DFT results

DFT-LDA predicts that MgZn₃Te₄ in I-42m, tetragonal (compare: mixture) has a band gap calculated within the local density approximation of 1.44 eV. When MgZn3Te4 (alloy, F-43m) is measured, the band gap is 2.4 eV (UV-vis-NIR transmittance).

DFT-LDA predicts that Nb₂RuB₂ in P4/mnc, tetragonal (compare: mixture) has a band gap calculated within the local density approximation of 0.00 eV.